Calculated properties

Within r2SCAN, MnCo3P2 (Pmn21) is found to have a calculated density of 7.35 g/cm3, an energy relative to the most stable decomposition products of 25 meV/atom, a cohesive energy (E_coh) of 4.55 eV/atom and an electronic DOS g(EF) of 0.51 per eV per atom.
Mn3AsS2 (Immm) was studied in r2SCAN, where its heat of formation equals -0.8 eV/atom.
Rb2KAu3P2 (R-3m) was studied in r2SCAN+rVV10, where its heat of formation equals -0.5 eV/atom.
Within r2SCAN, ScAu8 (I4/mmm) is found to have a net spin moment of 0.0 μ_B/atom.
In the lab, BN (hexagonal (layered), P63/mmc) shows a smallest direct gap of 6.42 eV (film, 300 K, photocurrent excitation spectroscopy). Within HSE06, h-BN (P63/mmc) is found to have a calculated Eg (direct) of 6.02 eV.
Within r2SCAN, perovskite EuPdH3 is found to have a calculated density of 7.98 g/cm3, a cohesive energy (E_coh) of 3.25 eV/atom and an electronic DOS g(EF) of 0.26 per eV per atom.
LiMn2AsN (P4/mmm) was studied in r2SCAN, where its maximum local moment m_max equals 3.42 Bohr magnetons, its saturation magnetic polarisation Js equals 0.00 T, its magnitude of the spin polarization at the Fermi level equals 0.0 % and its ferromagnetic stabilization energy relative to the lowest competing magnetic order equals -226 meV per magnetic atom.
Pb3Bi2Si3O12 (P21) was studied in r2SCAN, where its volume equals 15 Å^3/atom.
RbCrI3 (P63/mmc) was studied in PBE, where its heat of formation equals -0.8 eV/atom.
Within r2SCAN+rVV10, vanadium(II) fluoride (P-31m) (remark: the magnetic order is undecided) is found to have a net spin moment of 0.3 μ_B/atom.
Within r2SCAN+rVV10, Zn(IO3)2 (P21) is found to have a volume of 14 Å^3/atom.
Within r2SCAN, Ir2MnAl (Cmcm) is found to have a calculated density of 14.12 g/cm3, an energy relative to the most stable decomposition products of 14 meV/atom, a cohesive energy (E_coh) of 6.02 eV/atom and an electronic DOS g(EF) of 0.33 per eV per atom.